DFT results

With r2SCAN+rVV10, we obtain for MnTeSe4 (space group C2/m) a bulk modulus of 33 GPa.
Experimentally, Ce (Fm-3m) has a bulk modulus of 21.5 GPa (CRC handbook value). Calculations on cerium (space group Cmcm) with r²SCAN yield a bulk modulus of 46 GPa.
Calculations on yttrium iridium sulfide (Y7Ir2S2) (space group Imm2) with r²SCAN yield a bulk modulus of 74 GPa.
Calculations on YSbSe (space group I4/mmm) with r2SCAN+rVV10 yield a bulk modulus of 76 GPa.
With r2SCAN+rVV10, we obtain for barium silver bismuth arsenide (Ba2Ag4BiAs3) (space group P-4m2) a bulk modulus of 65 GPa.
Calculations on Hf3MnRu2 (space group P4/mmm) with r²SCAN yield a bulk modulus of 159 GPa.
Calculations on ErAl3 (space group R-3m) with r²SCAN yield a bulk modulus of 84 GPa.
With r²SCAN, we obtain for zinc scandium chromium sulfide (ZnScCrS4) (space group Imma) a bulk modulus of 86 GPa.